Simulation summary

GaAl5P5As [Cm] (+2% equibiaxial strain in (001), other strain components zero) was studied in WC, where its computed min. direct gap equals 1.742 eV.
Lu2PbI2 [R-3m] was studied in BEEF-vdW, where its computed min. direct gap equals 0.756 eV.
Within hybrid DFT (HSE06), Li2BaGeSe2S2 [Fmm2] (lattice fixed to that of Li2PbGeSe2S2) is found to have a computed min. direct gap of 2.679 eV.
As measured, unstrained AgAlS2 (I-42d) has a band gap of 3.13 eV (single crystal, room-temperature gap). Within DFT (PBEsol), silver aluminum sulfide [P3m1] (+3.38% [0001]/[11-20] shear strain) is found to have a computed min. direct gap of 1.834 eV.
Within evGW0@r2SCAN, KAu2PSe4 [I222] (at 4.5 GPa) is found to have a computed min. direct gap of 1.115 eV.
When MgSe (zincblende, F-43m) is measured, the band gap is 4.0 eV. NiAs-type magnesium selenide was studied in DFT (LDA), where its computed min. direct gap equals 2.477 eV.
Experiment gives Al0.5In0.5N (alloy, wurtzite, P63mc) an optical gap of 2.56 eV (film, sputtered on sapphire, degenerate n-type 10^20-10^21 cm-3, Burstein-Moss shifted). InAlN2 [P3m1] was studied in hybrid DFT (HSE06), where its computed min. direct gap equals 2.090 eV.
GaAl3P3N [Amm2] was studied in r2SCAN+SOC (remark: doubtful: the gap is so narrow that the bands may be crossed or inverted), where its computed min. direct gap equals 0.124 eV.
Within r2SCANh, CdGa2Se2Te2 [C2] (lattice fixed to that of MgGa2Se2Te2) is found to have a computed min. direct gap of 2.079 eV.
MgZn2As2 [P-3m1] was studied in WC (remark: doubtful: the gap is so narrow that the bands may be crossed or inverted), where its computed min. direct gap equals 0.701 eV.
InGaSSe2 [Cc] (-1.5% biaxial strain in the (010) plane) was studied in r2SCAN+D3(BJ), where its computed min. direct gap equals 1.578 eV.
Cs2RbAlF6 [Fm-3m] was studied in DFT (PBEsol), where its computed min. direct gap equals 6.713 eV.
Within hybrid DFT (HSE06), Cs2HgSiSe4 [I-4] (lattice fixed to that of Cs2HgGeSe4) is found to have a computed min. direct gap of 2.331 eV.
KGaSiSeS3 [P1] was studied in HSEsol, where its computed min. direct gap equals 4.361 eV, its VRH shear modulus G equals 9.79 GPa, its VRH-averaged elastic modulus E equals 26.17 GPa, its Hill-averaged Poisson ratio equals 0.337, its longitudinal wave speed c_L in a polycrystal equals 3.768 km/s and its transverse sound velocity v_t of the polycrystalline aggregate equals 1.870 km/s.
Within DD-RSH-CAM, K3TaS4 [I-43m] is found to have a computed min. direct gap of 4.643 eV.
Within PBEsol+D3(BJ), CaZnAsF [P4/nmm] is found to have a computed min. direct gap of 1.050 eV.